Calculated properties

With mBEEF, we obtain for hexagonal magnesium platinum gallium germanide (Mg$_{4}$Pt$_{2}$GaGe) (P-6m2) a R at 589 nm of 56.04 %, an index of refraction at 589 nm of 2.966, an imaginary part of the refractive index at 589 nm of 3.355, an index of refraction at 193 nm of 1.363 and an imaginary part of the refractive index at 193 nm of 1.792. With mBEEF, we obtain for rhombohedral hafnium aluminum nitride (Hf$_{2}$AlN) (R-3m) (on the lattice of Hf2GaN) an electronic density of states near the Fermi level (within about 0.2 eV) of 0.319 states/eV per atom and a Fermi-surface average of v$_{F}$ of 5.731 10⁵ m/s. Calculations on Y3Sc3RhPbSi (P-6) with DFT-LDA (remark: doubtful: the average over energy may be far from the value at the Fermi level itself, and can even change the other way) yield an electronic density of states near the Fermi level (within about 0.2 eV) of 1.052 states/eV per atom. With SevenNet-l3i5 (machine-learned potential), we obtain for rhombohedral cesium indium fluoride (Cs$_{3}$InF$_{4}$) (R3m) a modulus of rigidity (Hill average) of 6.62 GPa, an isotropic Young's modulus in the Voigt–Reuss–Hill (VRH) scheme of 16.97 GPa, an elastic stiffness c11 of 20.88 GPa, an elastic stiffness c12 of 7.95 GPa, an elastic stiffness c13 of 8.56 GPa and an elastic stiffness c33 of 25.06 GPa. Calculations on tetragonal intermetallic Ti$_{7}$Bi (I4/mmm) (+3% biaxial strain in the (110) plane, other dimensions held) with DFT (PBEsol) (remark: doubtful: the average over energy may be far from the value at the Fermi level itself, and can even change the other way) yield an electronic density of states near the Fermi level (within about 0.2 eV) of 1.376 states/eV per atom. Calculations on tetragonal gold aluminum selenide (AuAlSe$_{2}$) (I-42d) with DFT (PBEsol) yield a cell volume per atom of 23.8 Å^3/atom. Calculations on wurtzite GaAs (P63mc) (-3% biaxial strain in the (11-20) plane) with DFT-LDA yield a cell volume per atom of 21.6 Å^3/atom. As measured, unstrained GaAs (F-43m) has a volume of 22.59 Å³/atom (diffraction). Calculations on monoclinic VI$_{3}$ (vanadium(III) iodide) (C2/m) with HSE06+D3(BJ) yield a magnetization M of 0.50 Bohr magnetons per atom. Measurements on VI3 (R-3) find a saturation moment per atom of 0.3 μB (magnetization). Calculations on BaAl2ZrO6 (P21/c) (+2.4% biaxial strain in the (001) plane) with DFT (r2SCAN) yield a cell volume per atom of 14.0 Å^3/atom. Calculations on orthorhombic intermetallic TaV$_{2}$Ni$_{6}$Mg$_{3}$ (Cmmm) with BEEF-vdW yield an electronic density of states near the Fermi level (within about 0.4 eV) of 0.851 states/eV per atom. With HISS, we obtain for monoclinic intermetallic Mn$_{2}$Au$_{4}$Cu$_{3}$ (C2/m) an electronic density of states near the Fermi level (within about 0.2 eV) of 0.217 states/eV per atom, a spin polarisation of the electronic states near the Fermi level of -6.42 % and a maximum site-projected spin moment of 4.534 μ_B. Calculations on tetragonal intermetallic Pu$_{2}$Rh$_{2}$In (P4/mbm) (+4.5% shear strain between [110] and [001]) with PBEsol+SOC yield an electronic density of states near the Fermi level (within about 0.2 eV) of 2.346 states/eV per atom, a maximum site-projected spin moment of 4.414 μ_B and a maximum magnitude of the site-projected orbital moment of 2.514 μ_B. Calculations on TaW6Co (P4/mmm) with DFT (r2SCAN) yield a cell volume per atom of 15.7 Å^3/atom. Calculations on orthorhombic intermetallic MnFe$_{3}$PtNi (Pmm2) with PBEsol+DMFT yield a largest local d moment surviving at long times in the paramagnet of 2.044 μ_B and a max. instantaneous d moment of 2.626 μ_B. Calculations on Nb4Ta3Mo2 (P-3m1) (at 6 GPa) with HSEsol+SOC yield a calculated electronic band gap of 0.00 eV. With DFT (PBEsol), we obtain for hexagonal intermetallic UPtGa (P-62m) an E$_{f}$ of -0.54 eV/atom. With BEEF-vdW, we obtain for TiNi4Cd3 (I4/mmm) an electronic density of states near the Fermi level (within about 0.2 eV) of 0.622 states/eV per atom. Calculations on tetragonal tantalum nickel silicide (TaNi$_{6}$Si) (P4/mmm) with PET-OMat-S (machine-learned potential) yield a modulus of rigidity (Hill average) of 91.86 GPa, an isotropic Young's modulus in the Voigt–Reuss–Hill (VRH) scheme of 241.8 GPa, an elastic stiffness c11 of 312.8 GPa, an elastic stiffness c12 of 170.4 GPa, an elastic stiffness c13 of 178.6 GPa and an elastic stiffness c33 of 294.1 GPa. With SevenNet-0 (machine-learned potential), we obtain for TiS (P63/mmc) a K$_{0}$ of 130 GPa. Calculations on cubic rubidium magnesium zinc fluoride (Rb$_{2}$MgZnF$_{6}$) (Fm-3m) with HSE06+BSE yield a lowest direct exciton binding energy of 2.198 eV and a refractive index n at 589 nm with electron-hole interaction of 1.556. Calculations on tetragonal C$_{3}$H$_{9}$In (P4$_{2}$/n) (at 4.5 GPa) with mTASK yield a conduction-band effective mass of 1.44 mₑ. With PET-OMat-S (machine-learned potential), we obtain for tetragonal intermetallic HgSnBi$_{2}$ (P4$_{2}$/mmc) (remark: doubtful: it relaxed to a cell whose proportions differ from the given one's by over 8%) an E$_{f}$ of 0.12 eV/atom. With revTPSS, we obtain for trigonal MnNa$_{2}$O$_{8}$P$_{2}$Pb (P-3m1) a maximum site-projected spin moment of 4.485 μ_B. Calculations on rock-salt yttrium mononitride (+0.8% biaxial strain in the (110) plane) with SOGGA (remark: without LO-TO splitting) yield a highest-frequency Γ mode without LO–TO splitting of 199 cm^-1.